DFT results

Crystal; Space group; System; Theory; Remark; Result; lab value
CuBS2; I-42d; Pb substituting for Cu, 10% Pb; DD-r2SCANH; -; "calculated max. energy gap near E_F 1.852 eV; calculated electronic gap between occupied and empty levels 0.000 eV"; undoped CuBS2 (I-42d): band gap 3.61 eV (powder, UV-Vis diffuse reflectance)
Cd9AlZn14O24; P31m, no. 157; -; HSE06; -; "calculated max. energy gap near E_F 0.635 eV; calculated electronic gap between occupied and empty levels 0.000 eV"; -
HgZn6Te7; P1, no. 1; -; r2SCAN+SOC; -; "calculated max. energy gap near E_F 1.071 eV; calculated electronic gap between occupied and empty levels 1.071 eV"; -
lanthanum indium oxide (LaInO3); P6_3/mmc, no. 194; Sr on the La site (Sr_La), site fraction 1/6; HSE06; doubtful: the k-mesh, or the interpolation on it, may be too coarse; "calculated max. energy gap near E_F 3.368 eV; calculated electronic gap between occupied and empty levels 0.109 eV"; -
Hg3STe2; C2, no. 5; Se on the S site (Se_S), Se doping level: 11.1%; PBEsol+D3(BJ); -; "calculated max. energy gap near E_F 0.986 eV; calculated electronic gap between occupied and empty levels 0.986 eV"; -
Sr2CN2F2; P-3m1, no. 164; Cl on the F site (Cl_F), site fraction 1/8; HSE06; -; "calculated max. energy gap near E_F 4.871 eV; calculated electronic gap between occupied and empty levels 4.871 eV"; -
orthorhombic strontium tin oxide; Pnma, no. 62; -; DD-RSH-CAM+SOC; -; "calculated max. energy gap near E_F 4.962 eV; calculated electronic gap between occupied and empty levels 4.962 eV"; optical gap 4.06 eV (perovskite)
VSb2Se4; C2/m, no. 12; -; HISS; -; "calculated max. energy gap near E_F 1.741 eV; calculated electronic gap between occupied and empty levels 1.741 eV; highest spin moment of any atom 2.715 Bohr magnetons"; -
Ga2Al3As4Sb; Imm2; neutral Al vacancy (site 3 of 3), 30-atom cell; DD-RSH-CAM; -; "calculated max. energy gap near E_F 1.200 eV; calculated electronic gap between occupied and empty levels 0.000 eV"; -
K4H3F; I4/mmm; -; RS-DDH; -; "calculated max. energy gap near E_F 6.447 eV; calculated electronic gap between occupied and empty levels 6.447 eV"; -
palmierite-type Ba3Nb2O8; -; Ge on the O site (Ge_O) (2-fold site), site fraction 1/32; r²SCAN; doubtful; calculated max. energy gap near E_F 1.656 eV; -
tin(IV) selenide (SnSe2); -; P on the Se site (P_Se) in a sheet, site fraction 1/24; HSE06; -; "calculated max. energy gap near E_F 1.359 eV; calculated electronic gap between occupied and empty levels 0.000 eV"; -
anatase titania; I4_1/amd, no. 141; Pt on the Ti site (Pt_Ti), site fraction 1/10; HSE06; -; "calculated max. energy gap near E_F 3.258 eV; calculated electronic gap between occupied and empty levels 3.258 eV"; undoped TiO2 (anatase, I41/amd): band gap 3.2 eV (bulk)
AcFBrI; -; S on the F site (S_F) in a sheet, site fraction 1/9; PBEsol; -; "calculated max. energy gap near E_F 2.586 eV; calculated electronic gap between occupied and empty levels 0.491 eV"; -
Ga3AlPAs3; P3m1; -; M06-SX; -; "calculated max. energy gap near E_F 1.869 eV; calculated electronic gap between occupied and empty levels 1.869 eV"; -
K2SrZn2S4; C2/m, no. 12; -; HSE06; -; "calculated max. energy gap near E_F 3.188 eV; calculated electronic gap between occupied and empty levels 3.188 eV"; -
Lu2C3N6; R-3c, no. 167; -; SCAN+rVV10; -; "calculated max. energy gap near E_F 4.461 eV; calculated electronic gap between occupied and empty levels 4.461 eV"; -
SrCuTeF; P4/nmm, no. 129; Y on the Sr site (Y_Sr), Y doping level: 12.5%; PBEsol; -; "calculated max. energy gap near E_F 1.250 eV; calculated electronic gap between occupied and empty levels 0.000 eV"; -
BPSe4; P222, no. 16; -; DD-r2SCANH; -; "calculated max. energy gap near E_F 2.952 eV; calculated electronic gap between occupied and empty levels 2.952 eV"; -
CaZnAsCl; -; two-dimensional crystal; HSE06; -; "calculated max. energy gap near E_F 1.804 eV; calculated electronic gap between occupied and empty levels 1.804 eV"; -
HfBr2I2; P2/c; neutral Br vacancy, 30-atom cell; HSE06+D3(BJ); -; "calculated max. energy gap near E_F 1.680 eV; calculated electronic gap between occupied and empty levels 1.365 eV; total spin moment m_s of the cell 1 Bohr magnetons; highest spin moment of any atom 0.281 Bohr magnetons"; -
Al3P2As; P-4m2, no. 115; Si on the Al site (Si_Al) (site 4 of 4), site fraction 1/24; r²SCAN; -; "calculated max. energy gap near E_F 1.813 eV; calculated electronic gap between occupied and empty levels 0.000 eV"; -
Bi2O2Se; I4/mmm; -; GW (G0W0 from r2SCAN); -; "calculated max. energy gap near E_F 1.101 eV; calculated electronic gap between occupied and empty levels 1.101 eV"; -
Ag2ZnCl4; I-4, no. 82; Au on the Zn site (Au_Zn), site fraction 1/5; HSE06; -; "calculated max. energy gap near E_F 2.592 eV; calculated electronic gap between occupied and empty levels 0.831 eV; total spin moment m_s of the cell 1 Bohr magnetons; highest spin moment of any atom 0.329 Bohr magnetons"; -
ordered Sr0.5Ca0.5SO4; P-3m1, no. 164; F on the O site (F_O) (1-fold site), site fraction 1/24; PBEsol; -; "calculated max. energy gap near E_F 2.919 eV; calculated electronic gap between occupied and empty levels 0.963 eV"; -
Bi2Al4O9; Pbam, no. 55; Se on the O site (Se_O) (site 2 of 4), site fraction 1/18; HSE06; doubtful: this method may have relaxed the cell to another structure than the given one; "calculated max. energy gap near E_F 3.502 eV; calculated electronic gap between occupied and empty levels 3.502 eV"; -
Ga6AlP5As2; Cm; neutral As vacancy (site 1 of 2), 42-atom cell; HSE12; -; "calculated max. energy gap near E_F 0.928 eV; calculated electronic gap between occupied and empty levels 0.671 eV; total spin moment m_s of the cell 1 Bohr magnetons; highest spin moment of any atom 0.196 Bohr magnetons"; -
TiSn4S5Se5; -; two-dimensional crystal; HISS; -; "calculated max. energy gap near E_F 1.326 eV; calculated electronic gap between occupied and empty levels 1.326 eV"; -
Ba4HfO6; R-3c, no. 167; Sr on the Ba site (Sr_Ba) (6-fold site), site fraction 1/16; r2SCAN+D3(BJ); -; "calculated max. energy gap near E_F 3.617 eV; calculated electronic gap between occupied and empty levels 3.617 eV"; -
LaZnSbS; R-3m, no. 166; P on the Sb site (P_Sb), site fraction 1/8; revPBE0+SOC; -; "calculated max. energy gap near E_F 0.804 eV; calculated electronic gap between occupied and empty levels 0.804 eV"; -
CaPdO3; P6_322, no. 182; Sr on the Ca site (Sr_Ca), site fraction 1/6; DSH; -; "calculated max. energy gap near E_F 4.572 eV; calculated electronic gap between occupied and empty levels 4.572 eV"; -
BiAsSe3; R3m, no. 160; -; rVV10; -; "calculated max. energy gap near E_F 0.263 eV; calculated electronic gap between occupied and empty levels 0.263 eV"; -